First-principles data

r2SCAN+D3(BJ) gives BrIO2Y2 (P4mm, tetragonal) a hole mass (harmonic mean over directions) of 0.729 m_e. r²SCAN gives GdIr2Si2 (I4/mmm) (+1% biaxial strain in the (001) plane) a net magnetic moment of 0.00 μB/atom. r2SCAN-L predicts that Nb4VCrC2N4 (Cm) has a density of states within about 0.4 eV of the Fermi level of 0.399 states/eV per atom. SevenNet-l3i5 (machine-learned potential) predicts that Al2HfSi (I4/mmm, tetragonal) (remark: without LO-TO splitting) has a highest zone-center phonon frequency of 338 cm-1. r²SCAN predicts that Ba2O4Sn (Pbam, orthorhombic) has a volume of 16.9 Å³/atom. In experiments on Ba2O4Sn (I4/mmm), the volume is 16.17 Å³/atom (diffraction). MVS gives Cd2ClI5Mn (Cm, monoclinic) (+1.5% [100] uniaxial strain) a largest spin moment on one atom of 4.511 μB. GGA-PBEsol predicts that AlYZn4 (P6/mmm, hexagonal) has a resistivity times mean free path, ρλ (in the basal plane) of 15.54 10⁻¹⁶ Ω m², a resistivity times mean free path, ρλ (along c) of 12.99 10⁻¹⁶ Ω m², a Poisson's ratio (Hill average) of 0.300, a longitudinal speed of sound in a polycrystal of 4.737 km/s, a transverse speed of sound in a polycrystal of 2.534 km/s and an elastic Debye temperature of 327.9 K. OFR2 gives Ba2GdO6Sb double perovskite a volume of 15.2 Å³/atom.